Computed values

compound & space group & system & theory & remark & result & measured \\
\hline
LiAuB$_{2}$C$_{2}$ & #164 & - & SevenNet-l3i5 (machine-learned potential) & - & V/N 10.0 A^3/atom & - \\
magnesium & #225 & - & r2SCAN+D4 & - & compression modulus 39 GPa & Mg (P63/mmc): bulk modulus 35.6 GPa (experimental value quoted from the AIP Handbook) \\
WC-type NbN & P-6m2 & - & vdW-DF-cx & - & D(E) averaged from about 0.2 eV below to about 0.2 eV above E$_{F}$ 0.112 states/eV per atom & - \\
MnPtTe$_{2}$ & #164 & - & PET-OMat-S (machine-learned potential) & - & V/N 22.2 A^3/atom & - \\
ScGe$_{2}$SbSe$_{5}$ & #156 & - & LDA & - & calculated E$_{g}$ 0.57 eV & - \\
AlBAs2 & R3m & +3% uniaxial strain along [0001], other dimensions held & LDA & - & frequency of the lowest Γ-point optical mode (negative values denote imaginary frequencies) 90.90 1/cm & - \\
Os2InZn4Ga & R-3m & - & PBEsol & doubtful: it includes the strain energy of another functional's geometry & formation energy per atom 0.38 eV per atom & - \\
GaAlO$_{3}$ & #160 & - & PBEsol & - & directionally averaged hole effective mass (harmonic mean) 0.763 m₀ & - \\
Sn$_{3}$CO$_{8}$ & #5 & - & RPBE & - & conduction-band effective mass 0.34 m₀ & - \\
ordered Ga$_{0.25}$Al$_{0.75}$N & #215 & under 12 GPa pressure & GW (G₀W₀@PBE) & - & calculated E$_{g}$ 4.86 eV & Ga0.25Al0.75N (alloy, P63mc): band gap 5.2 eV (film, doped, 295 K, photoluminescence) \\
AgCuAl & #12 & ε$_{biax}$ = -1.5% in the (001) plane & PET-OMAD-S (machine-learned potential) & - & V/N 14.2 A^3/atom & - \\
ZrGe$_{2}$SiO$_{8}$ & #65 & ε$_{biax}$ = -0.8% in the (001) plane & PBEsol & - & frequency of the lowest Γ-point optical mode (negative values denote imaginary frequencies) -94.36 1/cm; average electronic part of the relative permittivity 4.528; directionally averaged long-wavelength refractive index 2.128 & - \\